With DFT (LDA), we obtain for Bi₃In₄Ni₄Sb in P4̄3m, cubic a D(E) averaged from about 0.4 eV below to about 0.4 eV above EF of 0.463 states/eV per atom. With DFT-HSE06, we obtain for GeSbSc in P4/nmm, tetragonal a lowest zone-center optical phonon frequency (negative if imaginary) of 83.24 1/cm. With DFT-r2SCAN, we obtain for GeSi₂Y₂ in Immm, orthorhombic a cell volume per atom of 21 Å^3/atom. Calculations on Al₃InP₂Sb₂ in Cm, monoclinic (-1% isotropic strain within the (001) plane) with SevenNet-0 (machine-learned potential) yield a lowest zone-center optical phonon frequency (negative if imaginary) of 54.12 1/cm. Calculations on Sr2ThLi2S5 in C2/m with DFT-PBEsol (remark: doubtful) yield a harmonic average of the effective mass of holes over crystal directions of 0.677 mₑ. Calculations on PbHg2ZnTe2S2 in Pmm2 with PBE0 yield a cell volume per atom of 31 Å^3/atom. With DFT-HSE06, we obtain for Mo₅W₃ in Im3̄m, cubic a calculated bandgap energy of 0.0 eV. With rVV10, we obtain for Pt3S4TeSe in Cm a cell volume per atom of 21 Å^3/atom. With DFT-PBEsol, we obtain for mercury tungstate in C2/c, monoclinic an E_f of -1.6 eV/atom. In the lab, HgWO4 (C2/c) shows a formation enthalpy of -937 kJ/mol (298 K). Calculations on CsKSe in F4̄3m, cubic (same cell size and shape as CsKS) with r2SCANh yield a calculated minimum direct band gap of 3.481 eV. Calculations on La₃OSn in Pm3̄m, cubic with AM05 yield a bulk modulus B0 of 76 GPa. With AM05, we obtain for Y4ScAlN6 in C2/m a calculated bandgap energy of 0.2 eV. With PBEsol+D4, we obtain for Li₆OTe₂ in P3̄m1, trigonal a bulk modulus B0 of 37 GPa. With DFT (LDA), we obtain for Ba₃O₆Pd₂Ra in C2, monoclinic (remark: doubtful: it includes the strain energy of another functional's geometry) an E_f of -2.3 eV/atom. Calculations on Hg₇S₄Se₃ in R3m, rhombohedral with Stillinger-Weber (force field) yield a cell volume per atom of 26 Å^3/atom. With DFT-r2SCAN, we obtain for InN₄Sc₂Y in Pmm2, orthorhombic (-1% isotropic strain within the (010) plane) a lattice parameter a of 3.258 angstrom, a b lattice parameter of 4.693 angstrom, a c-axis lattice parameter of 6.505 angstrom, a density of 5.838 g cm⁻³, a mean NN distance of 2.264 angstrom and a minimum first-shell distance around Sc of 2.226 angstrom. Calculations on Mo₅V in Cmmm, orthorhombic with DFT-HSE06 yield an E_f of -0.1 eV/atom. With SCAN+rVV10, we obtain for BeCd₂Te₅Zn₂ in Imm2, orthorhombic (remark: doubtful: it includes the strain energy of another functional's geometry) an E_f of -0.4 eV/atom. With DFT-HSE06, we obtain for Ag₂BaGaS₄ in I4̄2m, tetragonal a D(E) averaged from about 0.2 eV below to about 0.2 eV above EF of 0.339 states/eV per atom. With revPBE0, we obtain for CuInMgS₄Zn in I4̄, tetragonal (shear strain of +2.25% between the [001] and [110] directions) a calculated bandgap energy of 3.0 eV. With SCAN+rVV10, we obtain for BiNaO₆Zr₂ in Imm2, orthorhombic an electron effective mass m* of 0.67 mₑ. With DFT-r2SCAN, we obtain for n = 3 Ruddlesden–Popper O₁₀Sr₄Ti₃ (+1% equibiaxial strain in (001), other strain components zero) a calculated bandgap energy of 2.2 eV. In experiments on O10Sr4Ti3 (I4/mmm), the band gap is 3.39 eV (film, 49.3 nm, in the basal plane, ellipsometry and reflectivity). Calculations on LaPtSb in F4̄3m, cubic (same cell size and shape as LaNiSb) with DFT-HSE06 yield a calculated minimum direct band gap of 1.628 eV. With HISS, we obtain for C₂NbTaW₂ in Pm, monoclinic a calculated bandgap energy of 0.0 eV.